## antiferroelectric KCN
HSEsol results
theoretical least direct gap: 7.07 eV

## sodium indium telluride (NaInTe2) (space group I4/mcm, No. 140)
PBE0 results
theoretical least direct gap: 2.24 eV

## orthorhombic AgNbO3 (space group Pbcm, No. 57)
optB88-vdW results
theoretical least direct gap: 1.74 eV
expt.: band gap 2.8 eV (polycrystal, UV-vis absorption)

## lithium iodide (LiI) (space group Fm-3m, No. 225)
BEEF-vdW results
theoretical least direct gap: 4.36 eV
expt.: band gap 6.1 eV (rock salt, mostly low-temperature values)

## CaF2 (space group Fm-3m)
HSE06 hybrid DFT results
theoretical least direct gap: 9.61 eV
expt.: smallest direct gap 11.7 eV (fluorite, single crystal, Γ15-Γ1 interband transition, above exciton peak, reflection spectra)

## rubidium iron molybdenum oxide (RbFeMo2O8) (space group P-3m1, No. 164)
HSEsol results
theoretical least direct gap: 3.90 eV

## CdCl2-type FeCl2
r2SCANh results
theoretical least direct gap: 2.47 eV

## 6H-Ba3ZnSb2O9
r2SCANh results
theoretical least direct gap: 4.09 eV

## thorium nitride (Th3N4) (space group R-3m, No. 166)
PBE0 results
theoretical least direct gap: 3.55 eV

## O'3-NaNiO2 (space group C2/m, No. 12)
DFT (PBE) results
theoretical least direct gap: 0.55 eV

## BaMnO3 (space group P63mc), on the r2SCAN+U structure
G0W0 from r2SCAN results
theoretical least direct gap: 4.18 eV

## perovskite BaSnO3
r2SCANh results
theoretical least direct gap: 3.00 eV
expt.: smallest direct gap 3.5 eV (cubic perovskite, approximate)

## β-MgMoO4
HSEsol results
theoretical least direct gap: 5.42 eV
expt.: band gap 4.97 eV (single crystal, optical absorption edge)

## CsInTe2 (space group C2/c), on the r2SCAN+rVV10 structure
HSE06 hybrid DFT results
theoretical least direct gap: 2.31 eV

## double perovskite Ba2MgWO6 (space group Fm-3m, No. 225), r²SCAN-relaxed geometry
G0W0 from r2SCAN, plus r2SCAN's shift by spin-orbit coupling results
theoretical least direct gap: 4.82 eV

## K3SmAs2S8 (space group C2/c, No. 15)
DFT (PBEsol) results
remark: 4f levels left out
theoretical least direct gap: 1.74 eV
expt.: band gap 2.2 eV (UV/vis/NIR spectroscopy)

## corundum-type Mg4Ta2O9, r²SCAN-relaxed geometry
HSE06 hybrid DFT results
theoretical least direct gap: 5.98 eV

## altaite (PbTe)
optB88-vdW results
theoretical least direct gap: 0.84 eV
expt.: smallest direct gap 0.32 eV (rocksalt, 300 K, direct)

## 2H-MoSe2 (space group P63/mmc)
PBE0 results
theoretical least direct gap: 2.56 eV
expt.: smallest direct gap 1.55 eV (single crystal, 300 K, A exciton transition energy, exciton binding not added, piezoreflectance)

## olivine LiMgPO4
PBE0 results
theoretical least direct gap: 8.34 eV

## SbO2 (space group Pna21, No. 33)
PBE0 results
theoretical least direct gap: 4.08 eV
expt.: band gap 3.26 eV (powder, UV-vis absorption at room temperature)

## rhombohedral CsGeCl3 (space group R3m), on the r2SCAN+rVV10 structure
HISS results
theoretical least direct gap: 2.77 eV

## RuIn3 intermetallic (space group P42/mnm, No. 136), r²SCAN-relaxed geometry
B3LYP results
theoretical least direct gap: 1.40 eV

## Ti4O7 (space group P-1), on the r2SCAN+U structure
r2SCAN0 results
theoretical least direct gap: 2.32 eV

## erbium bismuth tungsten oxide (ErBiW2O9) (space group Pnma, No. 62), r²SCAN-relaxed geometry
PBE0 results
remark: 4f levels left out
theoretical least direct gap: 5.10 eV

## monoclinic Li2ZrO3 (space group C2/c)
HSE06 hybrid DFT results
theoretical least direct gap: 5.59 eV
expt.: smallest direct gap 5.5 eV (powder, UV-vis diffuse reflectance)

## Bi4O3(BO3)2 (space group P21/c, No. 14)
DFT-LDA results
theoretical least direct gap: 2.84 eV
expt.: band gap 3.02 eV

## gallium tin sulfide (Ga2Sn2S5) (space group Pna21, No. 33), r²SCAN-relaxed geometry
r2SCANh results
theoretical least direct gap: 2.51 eV

## Ag2In2GeSe6 (space group Cc, No. 9), structure from r2SCAN with the rVV10 vdW correction
HSE06 with spin-orbit coupling results
theoretical least direct gap: 1.34 eV
expt.: optical gap 1.59 eV (single crystal, 200 K)

## Pb2NbO2(SeO3)2Cl (space group P21, No. 4)
r2SCANh results
theoretical least direct gap: 3.64 eV

## vysotskite (PdS) (space group P42/m)
B3LYP results
theoretical least direct gap: 1.35 eV
expt.: band gap 1.6 eV

## LiCu3TiS4 (space group P-43m)
MS2 results
theoretical least direct gap: 2.05 eV